Simulation summary

Calculations on NaIBr2 (R-3m) with hybrid DFT (HSE06) yield a theoretical band gap of 2.0 eV.
Calculations on MgAl2Se4 (Fd-3m) with r²SCAN+rVV10 yield a theoretical band gap of 2.2 eV.
Calculations on AgBiI4 (Imma) with r²SCAN+rVV10 yield a theoretical band gap of 1.3 eV. In experiments on AgBiI4 (rudorffite, hexagonal setting, R-3m), the band gap is 1.72 eV (powder, UV-vis diffuse reflectance).
Calculations on Mg₂NF (I4₁/amd) with hybrid DFT (HSE06) yield a theoretical band gap of 3.6 eV.
Calculations on Ge₃SeS₂ (Cmc2₁) with DD-r²SCANH with spin-orbit coupling yield a theoretical band gap of 1.7 eV.
With hybrid DFT (HSE06), we obtain for Ca4BiO(BO3)3 (Cm) a theoretical band gap of 4.2 eV.
Calculations on Lu₂Te (R3̄m) with r²SCAN+rVV10 yield a theoretical band gap of 0.0 eV.
Calculations on CaB₆N₆H₂ (P3) with hybrid DFT (HSE06) yield a theoretical band gap of 3.0 eV.